{"formula": "half-Heusler TiPtSn", "xc": "HSE06 hybrid DFT", "calculated minimum direct band gap [eV]": 2.18, "calculated E_g^SOC [eV]": 1.25}
{"formula": "Ca2Sn5Te8", "sg": "P4/mmm", "xc": "r2SCAN+rVV10", "E_f [eV atom⁻¹]": -0.63}
{"formula": "GaSiAs(010)", "sg": "Imm2", "xc": "the study of adsorption in HSE06 (starting from r2SCAN's structures)", "HSE06 ΔE_ads(O) [eV]": 1.34, "HSE06 ΔE_ads(S) [eV]": 0.08, "difference in adsorption energies (O minus S) at the HSE06 level [eV]": 1.27}
{"formula": "bismuthinite (Bi2S3)", "sg": "Pnma", "xc": "HSE06 hybrid DFT", "calculated minimum direct band gap [eV]": 2.04, "experiment": "Bi2S3 (Pnma): smallest direct gap = 1.7 eV (electrodeposited film)"}
{"formula": "AuCrTe4", "sg": "P21/c", "xc": "r2SCAN meta-GGA", "magnetization M [μB per atom]": 0.00}
{"formula": "ScAlO3", "sg": "Pnma", "xc": "r2SCAN meta-GGA", "cell volume per atom [Å³ per atom]": 10.3, "experiment": "volume = 9.30 Å³/atom (293 K, diffraction)"}
{"formula": "Ag7Hg(AsO4)(SO4)Te2", "sg": "P21", "xc": "r2SCAN meta-GGA", "E_f [eV atom⁻¹]": -0.70}
{"formula": "ScGa3O6", "sg": "R-3", "xc": "r2SCAN meta-GGA", "cell volume per atom [Å³ per atom]": 10.1}
{"formula": "scheelite HoVO4", "xc": "r2SCAN meta-GGA", "remark": "4f levels left out", "calculated band gap E_g [eV]": 3.09, "experiment": "HoVO4 (I41/amd): band gap = 3.79 eV (optical absorption)"}
{"formula": "NaLiMgSiTe4", "sg": "Pc", "xc": "HSE06 hybrid DFT", "calculated minimum direct band gap [eV]": 2.72, "calculated E_g^SOC [eV]": 2.37}
{"formula": "Sr3Ca2Pb3", "sg": "P63/mcm", "xc": "r2SCAN meta-GGA", "mass density [g/cm³]": 5.43, "energy above the lowest-energy combination of other phases [meV/atom]": 84, "atomization energy per atom [eV atom⁻¹]": 2.92, "electronic DOS g(E_F) [per eV per atom]": 0.59}
{"formula": "K19BaO(CN2)8F3", "sg": "Cm", "xc": "r2SCAN+rVV10", "position of the hole polaron level relative to the valence band edge [eV]": 1.60, "hole self-trapping energy [eV]": 0.77}
{"formula": "Ca2BN2H", "sg": "Pnma", "case": "gap: HSE06, wavelength: 589, thickness: 500", "xc": "r2SCAN meta-GGA", "calculated Kane energy parameter of the lowest vertical band-to-band transition [eV]": 0.01}
{"formula": "Mg2AlGe2P5", "sg": "C2221", "xc": "the Wannier-Mott model (on r2SCAN's masses and permittivity)", "remark": "by the Wannier-Mott model", "calculated exciton binding energy included in the optical gap [eV]": 0.05}
{"formula": "Fe20Ge3B6", "sg": "Fm-3m", "xc": "r2SCAN meta-GGA", "G [GPa]": 77, "modulus of elasticity in tension [GPa]": 203}
{"formula": "V3(PO4)2", "sg": "P21/c", "xc": "HSE06 hybrid DFT", "calculated minimum direct band gap [eV]": 3.34, "mass density [g/cm³]": 3.37, "energy above the lowest-energy combination of other phases [meV/atom]": 72}
{"formula": "Cs2TlBr5", "sg": "Pnma", "xc": "r2SCAN+rVV10", "E_f [eV atom⁻¹]": -1.38}
{"formula": "LaCuOS", "sg": "P4/nmm", "xc": "r2SCAN meta-GGA", "magnetization M [μB per atom]": 0.00}
{"formula": "MnSbSiO8", "sg": "C2221", "xc": "r2SCAN+rVV10", "mass density [g/cm³]": 3.34, "energy above the lowest-energy combination of other phases [meV/atom]": 196, "atomization energy per atom [eV atom⁻¹]": 4.77}
{"formula": "Tm4Rh7Ge6", "sg": "Im-3m", "xc": "r2SCAN meta-GGA", "G [GPa]": 89, "modulus of elasticity in tension [GPa]": 224}
{"formula": "Cs2In2SiSe6(100)", "sg": "I4/mcm", "xc": "r2SCAN+rVV10", "ionization energy [eV]": 5.77}
{"formula": "Co9ZnGe2", "sg": "P63/mmc", "xc": "r2SCAN meta-GGA", "E_f [eV atom⁻¹]": 0.04}
{"formula": "Sc3SbS6", "sg": "C2/m", "xc": "r2SCAN meta-GGA", "magnetization M [μB per atom]": 0.00}
{"formula": "Hf4Nb8TlSi12Sb8Te4", "sg": "Cmmm", "xc": "r2SCAN+rVV10", "G [GPa]": 55, "modulus of elasticity in tension [GPa]": 135}